KNi2In9 (P6/mmm): theory against experiment

Lattice constant a
- calculated, PBE: 8.874 Å
- calculated, PBEsol: 8.697 Å
- experiment: 8.791 Å (293 K, diffraction)

Lattice constant c
- calculated, PBE: 4.376 Å
- calculated, PBEsol: 4.305 Å
- experiment: 4.238 Å (293 K, diffraction)

Volume
- calculated, PET-OMat-S (machine-learned potential): 24.94 Å³/atom
- calculated, PBE: 25.05 Å³/atom
- calculated, r2SCAN: 23.93 Å³/atom
- calculated, r2SCAN+rVV10: 23.48 Å³/atom
- calculated, LDA: 22.71 Å³/atom
- calculated, MACE-MPA-0 (machine-learned potential): 24.88 Å³/atom
- calculated, PBEsol: 23.48 Å³/atom
- experiment: 23.64 Å³/atom (293 K, diffraction)